First-principles data

Formula & Space group & System & measured & Method & Remark & Result \\
\hline
WFeCa$_{2}$O$_{6}$ & R3 & Ta$_{\mathrm{W}}$ defect, sublattice concentration 1/4 & - & HSE06 & - & density of states within about 0.4 eV of the Fermi level 0.004 states/eV per atom; net spin moment of the cell 17 μB; largest spin moment on one atom 4.098 μB \\
In$_{3}$PtPd$_{2}$U$_{3}$ & P-6 & - & - & PBEsol & - & energy of formation -0.22 eV/atom \\
Ta3WMo & C2/m & (010) surface, 9.1 Å film & - & PBEsol & - & work function 4.77 eV \\
Yb$_{5}$Si$_{3}$ & P6$_{3}$/mcm & (10-11) surface, t$_{film}$ = 7.1 Å & - & HISS & doubtful: the cells may differ in a second way, such as a distortion that only some of them made, so their differences needn't come from the stated change & density of states within about 0.2 eV of the Fermi level 0.750 states/eV per atom \\
AuLiS$_{2}$ & C2/m & (010) surface, t$_{film}$ = 12.4 Å & - & SCAN & - & electron affinity 4.28 eV \\
ZnCoSr$_{2}$O$_{2}$Se$_{2}$ & Cm & - & - & r2SCAN & - & lattice constant a 6.962 Å; lattice constant b 4.017 Å; lattice constant c 11.64 Å \\
CuBS$_{2}$ & I-42d & Co$_{\mathrm{Cu}}$ defect, sublattice concentration 1/8 & undoped CuBS2 (I-42d): band gap = 3.61 eV (powder, UV-Vis diffuse reflectance) & HSE06 & doubtful & calculated widest gap near the Fermi level 1.688 eV \\
AuZr$_{3}$C & Cmcm & neutral Au$_{\mathrm{Zr}}$ defect (14-fold site), 30-atom host supercell & - & r2SCAN & - & largest shift of a host atom 0.092 Å \\
InPt$_{2}$Ca$_{2}$ & C2/c & (100) surface, t$_{film}$ = 4.8 Å & - & r2SCAN+SOC & - & calculated band gap 0.00 eV \\
Ca$_{2}$N & R-3m & neutral v$_{\mathrm{N}}$ defect, 36-atom supercell, N-rich conditions & - & SOGGA & doubtful: it includes the strain energy of another functional's geometry & defect formation energy 2.45 eV \\
Al$_{6}$As$_{5}$Sb & R3 & P$_{\mathrm{Sb}}$ defect, sublattice concentration 1/4 & - & HSE06 & - & calculated widest gap near the Fermi level 2.203 eV; calculated gap between filled and empty levels 2.203 eV \\
PtZr$_{3}$N & Cmcm & (110) surface, t$_{film}$ = 9.6 Å & - & r2SCAN & - & mean distance to the nearest neighbour 2.306 Å; distance between the film's outermost nuclei 8.519 Å; shortest distance between two atoms 2.066 Å \\